* CuSrBa (I4mm, #107): PET-MAD-S 1.6 (machine-learned potential) average volume per atom 38 Å^3/atom
* CuSrTeF (P4/nmm, #129), +1.2% uniaxial strain parallel to [100]: LDA average volume per atom 19 Å^3/atom
* LaOs2B2 (Fddd): PBEsol average volume per atom 15 Å^3/atom
* Sn6PdCuBa2 (Amm2, #38): PBEsol average volume per atom 26 Å^3/atom
* Lu3O4Br (P4/mmm, #123): MACE-MPA-0 (machine-learned potential) average volume per atom 16 Å^3/atom
* PdPtTi4 (P4/mmm, #123): mBEEF average volume per atom 16 Å^3/atom
* NbHf2YO8 (I-4, #82): MACE-MPA-0 (machine-learned potential) average volume per atom 12 Å^3/atom
* CaGaH5 (P21), +2% biaxial strain in the (001) plane: HSE06 average volume per atom 11 Å^3/atom
* Zr3S3SeTe2 (Cm), +3% biaxial strain in the (001) plane: optPBE-vdW average volume per atom 29 Å^3/atom
* Ta2Ca4O9 (P6_3/m, #176): r2SCAN+rVV10 average volume per atom 14 Å^3/atom
* Zr2TaNb5S12 (P1): PBEsol average volume per atom 20 Å^3/atom
* Cd2Zn3Al (R-3m): N12 average volume per atom 18 Å^3/atom
* ordered Ta0.5Nb0.5As0.25P0.75 (Cm, #8): SOGGA average volume per atom 16 Å^3/atom
* PbZnSnTe3 (Imm2): LDA average volume per atom 28 Å^3/atom
* V2Sn (I4/mmm), -1% biaxial strain in the (100) plane: PET-OMat-S (machine-learned potential) average volume per atom 16 Å^3/atom
* Ag2Pt3Ba (P6/mmm, #191): MACE-MPA-0 (machine-learned potential) average volume per atom 21 Å^3/atom
* ordered In0.25Ga0.75Te0.75Se0.25 (P3m1, #156), (0001) plane strained biaxially by +0.75%: PET-OMat-S+D3(BJ) (machine-learned potential) average volume per atom 30 Å^3/atom
* Al2ZnCu4Hf (P4/mmm, #123): LDA average volume per atom 13 Å^3/atom
* Zr2P2O (C2/m), -2% biaxial strain in the (100) plane: SG4 average volume per atom 17 Å^3/atom
* ordered Mg0.2Cd0.8Se0.8S0.2 (P1, #1): HSE06 average volume per atom 28 Å^3/atom
* Mg2Sb2SeS3I2 (Cm, #8): PBEsol average volume per atom 25 Å^3/atom
* SnSrAg2Cl6 (R3, #146): PBEsol average volume per atom 27 Å^3/atom
* chalcopyrite-type ZnSiP2: PET-MAD-S 1.6+D3(BJ) (machine-learned potential) average volume per atom 19 Å^3/atom
* Heusler alloy Ru2TiGe: TM average volume per atom 14 Å^3/atom
* PdNbGe (I4/mmm, #139): HSE06 average volume per atom 16 Å^3/atom
* GaPtZr (P6_3/mmc, #194), +0.75% uniaxial strain parallel to [11-20]: PET-MAD-S 1.6 (machine-learned potential) average volume per atom 17 Å^3/atom
* ZrMo2N (P4/nmm): PBEsol average volume per atom 14 Å^3/atom
* CuNaSe (P-6m2, #187): HSE06 average volume per atom 21 Å^3/atom; vs lab value: CuNaSe (P4/nmm): volume = 19.11 Å³/atom (diffraction)
* GaCoBa2 (R3m, #160), +0.5% uniaxial strain parallel to [11-20]: PET-OMat-S (machine-learned potential) average volume per atom 36 Å^3/atom
* cubic perovskite FeSrO3, +4.5% uniaxial strain parallel to [001]: HISS average volume per atom 11 Å^3/atom
* Mg3BN3 (P6_3/m, #176): PET-OMat-S (machine-learned potential) average volume per atom 10 Å^3/atom; vs lab value: Mg3BN3 (P63/mmc): volume = 12.46 Å³/atom (diffraction)
* BiBa4AsO8 (Cmmm, #65), +0.75% uniaxial strain parallel to [100]: MACE-MPA-0 (machine-learned potential) average volume per atom 18 Å^3/atom